First-principles data

## 3R-copper aluminum dioxide
PBEsol results
remark: without LO-TO splitting
highest optical phonon frequency at Γ: 757 cm⁻¹
experimental value: highest zone-centre phonon 767.2 cm⁻¹ (rhombohedral delafossite, Raman spectroscopy)

## Sc₄In₃N₇ (R3m, rhombohedral)
r²SCAN results
remark: doubtful: two programs disagree under PBEsol
lattice thermal conductivity κL along c at 300 K: 7.237 W/(m K)

## ordered CuGaTe₁.₅S₀.₅ (C2, monoclinic)
HSE12s results
polycrystalline P-wave velocity: 4.098 km s⁻¹
polycrystalline transverse sound velocity: 2.266 km s⁻¹
Debye temperature ΘD from the average sound velocity: 255.8 K

## ordered Sn₀.₁₂₅Ge₀.₈₇₅AsSe (P2, monoclinic)
rVV10 results
remark: doubtful
hole eff. mass (directional harmonic avg.): 0.830 m0

## ordered Ti₂CoAl₁.₅Ga₁.₅ (I4/mmm, tetragonal)
PBEsol results
net magnetic moment μ: 0.06 μB/atom

## ordered In₀.₅Al₀.₅S (C2/c, monoclinic), lattice parameters set to InAlSe₂ values
SG4 results
calculated bandgap: 0.50 eV

## CuPS₃ (P4₂/mnm, tetragonal), +3.6% uniaxial strain parallel to [001]
r²SCAN results
volume: 21.0 Å³ per atom

## AgGaSiSe₄ (I4̄, tetragonal)
WC results
volume: 23.8 Å³ per atom

## Zr₂N₂S (I4/mmm, tetragonal)
PET-OMAD-S (machine-learned potential) results
volume: 20.1 Å³ per atom
experimental value: Zr2N2S (P-3m1): volume 14.43 Å³/atom (diffraction)

## InGaAlAs₃ (P3m1, trigonal)
PBEsol results
bulk elastic modulus: 65 GPa

## Ba₂GaTaO₆ (Fm3̄m, cubic)
LC-ωPBE results
calculated bandgap: 11.09 eV

## LuO₃ (Cmcm, orthorhombic)
r²SCAN results
length of lattice vector a: 3.858 Å
unit-cell edge length b: 12.98 Å
c-axis lattice parameter: 3.591 Å
mass density: 8.237 g/cm3
avg. NN distance rNN: 1.748 Å
minimum distance from Lu to its nearest neighbors: 2.171 Å